First-principles data

NbWO4 (Pmn2_1), +3.6% biaxial strain in the (001) plane; r²SCAN; density of states within about 0.4 eV of the Fermi energy: 0.455 states/eV per atom
CaSn2O3 (P4/nmm), on the lattice of PbSn2O3; LDA; density of states within about 0.4 eV of the Fermi energy: 0.168 states/eV per atom
SnGa4Te7 (P-3m1), on the lattice of GeGa4Te7; PBE+D3; density of states within about 0.4 eV of the Fermi energy: 0.422 states/eV per atom
PtNiSi4 (R-3m); PBE; density of states within about 0.4 eV of the Fermi energy: 0.271 states/eV per atom
pyrite-type PtBi2; rSCAN; density of states within about 0.4 eV of the Fermi energy: 0.361 states/eV per atom
NbSTe (P-3m1), P3m1 order with 25% unlike pairs; LDA; density of states within about 0.4 eV of the Fermi energy: 0.686 states/eV per atom
Nb5P6 (P6_3/mcm), +0.75% biaxial strain in the (0001) plane; PBE; density of states within about 0.4 eV of the Fermi energy: 0.456 states/eV per atom
VMoO5 (P4/n), +1.2% biaxial strain in the (001) plane; rev-vdW-DF2; density of states within about 0.4 eV of the Fermi energy: 0.241 states/eV per atom; spin polarization near the Fermi level: 24.86 %; maximum spin magnetic moment on a single atom: 0.589 μB; E_strained − E_unstrained: 0.680 meV/atom; mean in-plane stress (negative in compression): 1.026 GPa; vs observed: unstrained VMoO5 (P4/n): ordered moment = 0.41 μB (for V, 2 K, neutron powder diffraction)
Ba2Zr2Pt3O8 (I4/mmm); LDA (remark: doubtful); density of states within about 0.4 eV of the Fermi energy: 0.496 states/eV per atom
MoReTe4 (C2/m), -2.4% uniaxial strain along [010]; rev-vdW-DF2; density of states within about 0.4 eV of the Fermi energy: 0.376 states/eV per atom; uniaxial stress σ (positive in tension): -1.624 GPa
ordered TaSe1.5Te0.5 (P3m1); rSCAN; density of states within about 0.4 eV of the Fermi energy: 0.546 states/eV per atom
Ag3CuIn8 (C222); PBE+D3(BJ); density of states within about 0.4 eV of the Fermi energy: 0.374 states/eV per atom